Within r2SCAN meta-GGA, AgCuPdSn (space group R3m) (at 12 GPa) is found to have a cell volume per atom of 15 Å³ per atom.
hexagonal VN (space group P63mc, #186) was studied in DFT (PBE), where its electronic DOS g(EF) equals 0.471 states/eV per atom, its mean Fermi velocity ⟨vF⟩ equals 2.310 10⁵ m/s and its energy relative to the WC-type phase equals 354.6 meV per atom.
Within MACE-MPA-0+D3(BJ) (machine-learned potential), rhombohedral Bi3Sb5 (space group R3m, #160) is found to have a wavenumber of the lowest-lying optical phonon at the Brillouin zone centre (negative if imaginary) of 29.06 1/cm.
orthorhombic AgZn2GaS4 (space group Pmn21, #31) was studied in SevenNet-l3i5 (machine-learned potential), where its cell volume per atom equals 21 Å³ per atom.
CsCl-type TiRu (at 3 GPa) was studied in DFT-LDA, where its electronic DOS in a window of about ±0.2 eV centered on the Fermi energy equals 0.259 states/eV per atom and its mean Fermi velocity ⟨vF⟩ equals 7.614 10⁵ m/s.
tetragonal GaAl2As3 (space group I-4m2, #119) was studied in GFN1-xTB (tight binding), where its cell volume per atom equals 22 Å³ per atom.
hexagonal Lu2InGaO6 (space group P-6m2, #187) was studied in DFT (PBE), where its cell volume per atom equals 13 Å³ per atom.
orthorhombic GeO2 (space group Pccn, #56) (+3% biaxial strain in the (001) plane) was studied in PET-OMAD-S+D3(BJ) (machine-learned potential), where its strain energy equals 11.01 meV per atom and its direction-averaged in-plane stress σip (positive for tension) equals 3.935 GPa.
orthorhombic HfVC (space group Pnma, #62) was studied in DFT (PBE), where its calculated E_gap equals 0.0 eV.
Within MACE-MPA-0 (machine-learned potential), AgGaO2 (space group P3m1) is found to have a cell volume per atom of 14 Å³ per atom. In the lab, AgGaO2 (Pna21) shows a volume of 13.59 Å³/atom (293 K, diffraction).
rhombohedral PdGeO2 (space group R-3m, #166) (+2.4% biaxial strain in the (0001) plane) was studied in MACE-MPA-0 (machine-learned potential), where its strain energy equals 6.710 meV per atom and its direction-averaged in-plane stress σip (positive for tension) equals 3.622 GPa.
monoclinic AgIn (space group C2/m, #12) (+3% biaxial strain in the (001) plane) was studied in r2SCAN meta-GGA (remark: without LO-TO splitting), where its maximum zone-center phonon frequency (no LO-TO splitting) equals 156 1/cm.
corundum (Al2O3) (at 15 GPa) was studied in HSE06@PBE, where its calculated Eg (direct) equals 8.672 eV. Experimentally, Al2O3 (R-3c) at ambient pressure has a band gap of 8.8 eV.
rhombohedral SnC (space group R3m, #160) was studied in DFT (PBE), where its cell volume per atom equals 16 Å³ per atom.
Within DFT (PBEsol), trigonal K2PtC2 (space group P-3m1, #164) is found to have a length of lattice vector a of 5.081 Å, a lattice constant c of 5.182 Å, a mass density of 4.261 g/cm³, an average nearest-neighbor distance of 2.093 Å, a shortest center-to-vertex distance in the Pt coordination polyhedron of 1.953 Å and a largest Pt–ligand distance in the first coordination shell of 1.953 Å. When it is measured, a = 5.094, c = 5.227 Å (4 K, neutron powder diffraction).
cubic NiSi2 (space group Fm-3m, #225) was studied in DFT-LDA, where its wavenumber of the lowest-lying optical phonon at the Brillouin zone centre (negative if imaginary) equals 314.6 1/cm.
Within SevenNet-0 (machine-learned potential), Sr2CaO3 (space group P-3m1) (remark: without LO-TO splitting) is found to have a maximum zone-center phonon frequency (no LO-TO splitting) of 418 1/cm.
Within DFT (PBEsol), wurtzite CdO (remark: without LO-TO splitting) is found to have a maximum zone-center phonon frequency (no LO-TO splitting) of 432 1/cm. In the lab, CdO (rocksalt, Fm-3m) shows a highest zone-centre phonon of 262 cm⁻¹ (infrared measurements).
Within r2SCANh, CaSrTi2O6 (space group Pmm2) (+1.5% uniaxial strain along [100]) is found to have a calculated E_gap of 3.3 eV.
SnReS2Se2 (space group P3m1) was studied in optB88-vdW, where its electronic DOS in a window of about ±0.2 eV centered on the Fermi energy equals 0.471 states/eV per atom.
Within PBE0, hexagonal CsBr (space group P63/mmc, #194) is found to have a calculated E_gap of 5.9 eV. Measurements on CsBr (Pm-3m) find a band gap of 7.3 eV.
tetragonal Ruddlesden-Popper Sr3Hf2O7 (space group I4/mmm) was studied in r2SCAN meta-GGA, where its length of lattice vector a equals 4.108 Å, its lattice constant c equals 20.90 Å, its mass density equals 6.891 g/cm³, its average nearest-neighbor distance equals 2.187 Å, its shortest center-to-vertex distance in the Hf coordination polyhedron equals 2.054 Å and its largest Hf–ligand distance in the first coordination shell equals 2.082 Å.
Hg2TeS (space group R-3m) (on the lattice of Pb2TeS) was studied in WC, where its electronic DOS in a window of about ±0.2 eV centered on the Fermi energy equals 0.633 states/eV per atom and its mean Fermi velocity ⟨vF⟩ equals 4.561 10⁵ m/s.
eta-AuSn4 (space group Ccce, #68) was studied in DFT (PBE), where its electronic DOS in a window of about ±0.2 eV centered on the Fermi energy equals 0.449 states/eV per atom.